With HSE06 with spin–orbit coupling, we obtain for holes in Ba2BiAlO6 in Fm-3m a Seebeck coefficient at 600 K and a carrier concentration of 1e+18 cm⁻³ of 799 μV/K, a Seebeck coefficient at 600 K and a carrier concentration of 1e+19 cm⁻³ of 601 μV/K, a Seebeck coefficient at 600 K and a carrier concentration of 1e+20 cm⁻³ of 403 μV/K and a Seebeck coefficient at 600 K and a carrier concentration of 1e+21 cm⁻³ of 208 μV/K.
With r²SCAN+rVV10 with HSE06 band edges, we obtain for lead bromide (100) [Pnma] grown on dicalcium silicide (100) [Pnma] (remark: this method missed its lab check) a conduction band offset (PbBr2 relative to Ca2Si) of -0.23 eV.
With HSE06 with spin–orbit coupling, we obtain for the InxAl1−xN (x = 0.1875)/AlxGa1−xN (x = 0.25) interface, (10−10) orientation, at the in-plane lattice constant of GaN (remark: the electron barrier from the first layer into the second missed its lab check) a conduction band offset (Al0.25Ga0.75N relative to In0.1875Al0.8125N) of 0.039 eV and a theoretical band gap of In0.1875Al0.8125N of 3.803 eV.
With DFT-r2SCAN, we obtain for the 193Ir Mössbauer resonance in Sr2IrSnN in P4/mmm, No. 123 an iridium quadrupole splitting Δ of -8.56 mm/s, an EFG tensor eigenvalue Vzz for Ir of -55.5 ×10²¹ V/m² and an EFG asymmetry (Ir) of 0.00.
With DFT-r2SCAN, we obtain for the a-Al2Ba2O5/germanium heterojunction (remark: a learned potential made the glass; this method failed its lab check) a volumetric mass density of the gate dielectric of 4.263 g cm⁻³ and an insulator's high-frequency relative permittivity ε∞ of 2.956.
With HSE06 with spin–orbit coupling, we obtain for hole carriers in Sr2CaPN in P4/mmm, No. 123 a Seebeck coefficient at 600 K and a carrier concentration of 1e+18 cm⁻³ of 548 μV/K, a Seebeck coefficient at 600 K and a carrier concentration of 1e+19 cm⁻³ of 352 μV/K, a Seebeck coefficient at 600 K and a carrier concentration of 1e+20 cm⁻³ of 177 μV/K and a Seebeck coefficient at 600 K and a carrier concentration of 1e+21 cm⁻³ of 66 μV/K.
Calculations on YVO4 in I41/amd (on the r2SCAN structure) with G0W0@r²SCAN yield a theoretical band-gap energy of 4.97 eV. Measurements on it find an optical gap of 3.78 eV (at an unstated temperature, by optical absorption, on a single crystal).
Calculations on nickel monoaluminide (110) [Pm-3m]/LaSb5O12(10-14) [R-3m] with r²SCAN+rVV10 yield an interfacial dipole of -0.20 eV.
With r²SCAN with HSE06 band edges, we obtain for a tungsten antisite on the lutetium site (W_Lu) in Lu2WO6 in P2/c, No. 13 (4g site at (0.3, 0.32, 0.92)) (remark: further charges may be stable) a ZPL (h⁺ capture at q = +2) of 3.34 eV, a relaxation energy for hole capture in charge state +2 of 0.96 eV, an average vibrational quantum for hole capture by a center of charge +2 of 72 meV, a lower bound on the Huang–Rhys factor S for hole capture in charge state +2 of 13.4, a ΔEb (classical, nonradiative hole capture, q = +2) of 1.47 eV and an emission peak energy for radiative hole capture in charge state +2 of 2.38 eV.
With r²SCAN+rVV10 shifted to the HSE06 gap, we obtain for KPuGeS3 in P21/m, No. 11 a photon energy at which the direct absorption coefficient reaches 10 μm⁻¹ of 2.81 eV.
Calculations on a neutral strontium-site vacancy (V_Sr) in Sr6Bi3O2 in I4/mmm, No. 139 (in the strontium-rich limit, 4e position at fractional coordinates 0, 0, 0.31) with r²SCAN+rVV10 (remark: ends as Bi on Sr's site beside a vacancy of Bi) yield a defect formation energy of 3.45 eV.
Calculations on V2MnPd8 in C2/m, No. 12 with r²SCAN with spin–orbit coupling yield a magnetocrystalline anisotropy constant of 0.36 MJ/m³ and a magnetic anisotropy energy (MAE) of 0.12 meV per magnetic atom.
Calculations on V7Si in I4/mmm, No. 139 with DFT-r2SCAN yield a plasma frequency of 3.37 eV, an RMS Fermi velocity of 2.05 ×10⁵ m/s, a figure of merit ρ0λ of 9.82 ×10⁻¹⁶ Ω m², a minimum plasma energy ħω_p of 2.79 eV, a highest plasma frequency ωp in any direction of 3.63 eV and an electrical resistivity times electron mean free path (ρ·λ) for transport along the best axis of 8.75 ×10⁻¹⁶ Ω m².
Calculations on Ag3MnBr2F6 in C2/m, No. 12 with DFT-r2SCAN yield a magnetic ordering (Curie) temperature of 27 K, a molecular-field ordering temperature of 31 K, a Weiss temperature of 31 K and a bandwidth of spin-wave excitations of 10 meV.
With DFT-r2SCAN, we obtain for amorphous Fe65Co17Nb13Zr5 (remark: a learned potential made the glass; the density missed its lab check) a mean coordination by solid-angle shells of 12.505 and a mean bond length by solid-angle shells of 2.658 Å.
Calculations on hole carriers in C6H8BKN4 in Cmc21, No. 36 with r²SCAN with spin–orbit coupling (remark: The holes are so heavy that they may hop rather than move in bands, which the calculation assumes) yield a highest power factor normalised by the relaxation time at 300 K of 6.2 ×10¹⁰ W/(m K² s), a highest power factor normalised by the relaxation time at 600 K of 6.9 ×10¹⁰ W/(m K² s) and a highest power factor normalised by the relaxation time at 900 K of 6.9 ×10¹⁰ W/(m K² s).
Calculations on hole carriers in La2YInO6 in P21/c, No. 14 with HSE06 with spin–orbit coupling yield a highest power factor normalised by the relaxation time at 600 K of 33 ×10¹⁰ W/(m K² s) and a highest power factor normalised by the relaxation time at 900 K of 36 ×10¹⁰ W/(m K² s).
Calculations on PbBiCu4FeS6 in Pmc21, No. 26 with r²SCAN with spin–orbit coupling yield an orbital moment per Fe atom (M ∥ c) of 0.039 μB and a Fe orbital moment for magnetization along the b axis of 0.039 μB.
With DFT-r2SCAN, we obtain for the 197Au Mössbauer resonance in SrAu4Al4 in I4/m, No. 87 a gold quadrupole splitting Δ of 3.78 mm/s, an EFG tensor eigenvalue Vzz for Au of 34.9 ×10²¹ V/m² and an EFG asymmetry (Au) of 0.35.
Calculations on the 189Os Mössbauer resonance in KOsBr6 in R-3m, No. 166 with r²SCAN+rVV10 yield a nuclear quadrupole coupling constant of osmium of 2.13 mm/s, an EFG tensor eigenvalue Vzz for Os of 2.99 ×10²¹ V/m² and an EFG asymmetry (Os) of 0.00.
Calculations on Cr(110) on Nb-ended Nb2AlC(0001) (211 MAX structure) with r²SCAN+rVV10 yield a wetting angle θ of 53 deg.
Calculations on chlorine incorporated on the oxygen sublattice (Cl_O) in M-fergusonite LuNbO4 (8f position, fractional coordinates 0.17, 0.29, 0.66, synthesis conditions most favouring the defect) with r²SCAN with HSE06 band edges (remark: further charges may be stable) yield a formation energy E_f of the defect with charge +1 for a Fermi level at the top of the valence band of -1.44 eV.
Calculations on AuNb4P2S20 in C2/c, No. 15 with DFT-HSE06 yield a max abs(m) in Nb atomic spheres of 0.26 μB.
Calculations on CaYB in Cmcm with DFT-r2SCAN yield a mean net atomic charge of Ca from Bader analysis of 0.74 e and a mean net atomic charge of Y from Bader analysis of 0.52 e.